DFT results

Cd2MgTe6Zn3 (Cm, No. 8), biaxially strained by -2.25% in the (010) plane / DFT (PBEsol) / cell volume per atom 30.1 Å^3/atom
AsKS3 (Immm, No. 71) / mBEEF / computed energy gap 1.59 eV
hexagonal iron germanide, uniaxial strain ∥ [11-20]: +2.4% / r2SCAN meta-GGA (remark: doubtful) / cell volume per atom 14.9 Å^3/atom [experiment: unstrained FeGe (P213): volume = 12.89 Å³/atom (diffraction)]
BaF2Mg (R-3m, No. 166) / DFT-LDA / formation enthalpy -3.03 eV atom⁻¹
Al5CoCu3Ni (P4mm, No. 99) / HSE06 hybrid DFT / cell volume per atom 12.6 Å^3/atom
AsHSr (R3m, No. 160), biaxially strained by +1.5% in the (0001) plane / DFT (PBEsol) / direction-averaged hole mass mh (harmonic mean) 0.227 m₀ / median of the energy distribution of optical transitions 3.613 eV / elastic strain energy 2.078 meV atom⁻¹ / mean biaxial stress (tension positive) 1.057 GPa
CoCuTi6 (I4/mmm, No. 139) / DFT (PBEsol) / formation enthalpy -0.13 eV atom⁻¹
Pd12In3Sn (P4/mmm) / r2SCAN meta-GGA / density ρ 11.29 g/cm³ / average nearest-neighbor distance 2.822 Å / a-axis lattice constant 4.003 Å / c 15.98 Å / ⟨dNN⟩ (Pd site, 12-fold coordination) 2.829 Å
P2Ti2W (P4/mbm, No. 127) / HSE12s / cell volume per atom 13.8 Å^3/atom
In7Ni4Rh2Sn (Pm, No. 6) / HSE06 hybrid DFT / cell volume per atom 18.9 Å^3/atom
Ni7Rh (Fm-3m, No. 225), biaxially strained by -1.6% in the (001) plane / PET-OMat-S (machine-learned potential) / cell volume per atom 11.1 Å^3/atom
CoFeMn2Ni2 (P3m1, No. 156) / PET-OMat-S (machine-learned potential) / Hill-averaged shear modulus GH 53.01 GPa / Hill-averaged Young's modulus 141.0 GPa / C11 257.5 GPa / C12 107.6 GPa / C13 69.14 GPa / C33 244.7 GPa